First-principles data

Formula & Space group & Case & Functional & Remark & Result & measured \\
\hline
orthorhombic Cs₂Ba₂SbP & Cmm2, No. 35 & element: Ba & r2SCAN+rVV10 & - & minimum phonon wavenumber over q = 0 optical modes and cell-doubling modes (r²SCAN with a dispersion correction) 7 cm⁻¹ & - \\
trigonal Te₃Se & P3₁21, No. 152 & - & HSE06 & - & calculated direct gap Eg^dir 0.88 eV & - \\
ilmenite-type TiSnO3 & R-3 & gap: HSE06, wavelength: 193, period: 100, width: 30, height: 150 & r2SCAN with the gap of HSE06, with independent particles & - & thin-film refractive index (n) at λ = 193 nm 1.91; k_film(193 nm) 1.39 & - \\
tetragonal TiGeVO₆ & P4₂nm, No. 102 & - & r2SCAN+U & - & ΔEf -2.5 eV per atom & - \\
orthorhombic HfTeO₄ & Pca2₁, No. 29 & - & r2SCAN+D4 & - & average volume per atom 13 Å^3/atom & - \\
monoclinic Ca₂Zr₃O₈ (31-1) surface & C2/m, No. 12 & - & r2SCAN & - & surface energy per unit area 0.9 J/m2 & - \\
HgTe & Pnma & - & HSE06 & - & calculated direct gap Eg^dir 1.40 eV & HgTe (zincblende, F-43m): band gap = 0.0 eV (298 K, zero-gap, direct) \\
orthorhombic Zn₂AlPN₄ & Aem2, No. 39 & - & r2SCAN & - & ΔEf -0.8 eV per atom & - \\
orthorhombic Sr₂MnTe₆ & Amm2, No. 38 & - & r2SCAN+rVV10 & - & average volume per atom 32 Å^3/atom & - \\
Ni7O8 & Fm-3m & - & r2SCAN+U & - & average volume per atom 10 Å^3/atom & - \\
Y2C electride & R-3m & - & Meep, on r2SCAN+D4 & - & 248 nm extinction ratio as a wire-grid polarizer 19.3 dB; pass-axis transmittance of the wire grid at 248 nm 45 % & - \\
α-titanium monoxide & C2/m, No. 12 & - & r2SCAN & - & average volume per atom 11 Å^3/atom & volume = 10.80 Å³/atom (diffraction) \\
rhombohedral thallium bismuth telluride & R3m, No. 160 & temperature: 300, bands: hse06, carriers: holes, doping: 19 & AMSET without the carriers' screening of phonons (r2SCAN's bands fitted to HSE06's, with spin-orbit coupling) & - & AMSET-calculated hole mobility μh at 300 K 160 cm² V⁻¹ s⁻¹; hole drift mobility along the second-best axis at T = 300 K from AMSET 200 cm² V⁻¹ s⁻¹; ratio of POP to total scattering rate for holes in the pristine crystal at T = 300 K 95 %; intrinsic hole–polar-phonon scattering rate at 300 K 46.5 per ps; AMSET carrier mobility at a p-type doping level of 10¹⁹ cm⁻³ and T = 300 K 121 cm² V⁻¹ s⁻¹; electrical conductivity σ computed with AMSET for 10¹⁹ cm⁻³ hole doping at 300 K 194 S/cm & - \\
(As2F2)(AsCl3)6 & P-1 & - & HSE06 & - & calculated bandgap energy 2.8 eV & - \\
monoclinic Co₃Si₂P₄ (100) surface & P2₁/c, No. 14 & - & r2SCAN & - & surface energy per unit area 1.4 J/m2 & - \\
cubic NaPb₂IO₆ & Fm-3m, No. 225 & - & r2SCAN & - & D_calc 8.06 g cm⁻³; energy of cohesion 3.54 eV per atom & - \\
tetragonal SrPtAl₄Ge₂ & P4/mmm, No. 123 & - & r2SCAN & - & net magnetization 0.0 μ_B/atom & - \\
monoclinic NiPtO₃ & P2₁/c, No. 14 & - & r2SCAN+U & - & net magnetization 0.0 μ_B/atom & - \\
cubic CoRhP (210) surface & F-43m, No. 216 & spin polarization neglected & r2SCAN & - & work function φ 4.9 eV & - \\
perovskite bismuth indate & Pna2₁, No. 33 & - & r2SCAN & - & shear modulus 48 GPa; modulus of elasticity in tension 126 GPa & - \\
SiC & Pbca & (210) surface & r2SCAN & - & surface energy per unit area 2.8 J/m2 & SiC (hexagonal, P63mc): mean surface energy = 3 J/m² \\
InSn4 & P6/mmm & - & r2SCAN & - & RMS Fermi velocity vF,rms 13.77 10⁵ m/s; plasma frequency ωp along a 9.49 eV; ωp,b 9.49 eV; intraband plasma frequency for c-axis polarisation 7.86 eV & - \\
cubic Nb₃Ir₄In₂Sb₃ (211) surface & P-43m, No. 215 & - & r2SCAN+rVV10 & may be polar & surface energy per unit area 2.1 J/m2 & - \\
hexagonal SrMg₃Zn₂ & P6/mmm, No. 191 & - & r2SCAN & - & average volume per atom 24 Å^3/atom & - \\